Computed values

Q: What does GGA-PBE give for tetragonal Ruddlesden-Popper Sr3Hf2O7 (I4/mmm) (+1.6% biaxial strain in the (001) plane)?
A: The harmonic mean of the directional hole effective masses is 1.504 m_0, the strain energy is 6.713 meV atom⁻¹ and the average in-plane stress (σxx + σyy)/2 (tensile > 0) is 4.301 GPa.

Q: What does LDA give for GaAlO3 (Cm) (+3.6% shear strain between [001] and [010])?
A: The electron band mass is 0.30 m_0.

Task: estimate the GGA-PBE result for orthorhombic Pb₂LaTaO₆ (Pmm2, orthorhombic).
Answer: electron band mass 0.41 m_0

Q: What does r²SCAN give for monoclinic PbSi₂N₄ (P2₁/m, monoclinic)?
A: The electron band mass is 0.43 m_0.

Q: What does HSE06@PBE give for Sn3S5Se (Cm) (+2.25% shear strain between [100] and [010]) (remark: doubtful: the k-points may have missed a band edge, or a crossing of bands)?
A: The theoretical energy band gap is 1.7 eV.

Task: estimate the PBE+D3(BJ) result for AgGaSeTe (R3m).
Answer: average volume per atom 25 Å^3/atom

Task: estimate the GGA-PBE result for MoRu2Al (Fm-3m).
Answer: average volume per atom 14 Å^3/atom

Task: estimate the rev-vdW-DF2 result for rock-salt ZrN (Fm-3m) (+2.25% uniaxial strain along [001]).
Answer: average volume per atom 12 Å^3/atom
In the lab, unstrained ZrN (Fm-3m) shows a volume of 11.99 Å³/atom (diffraction).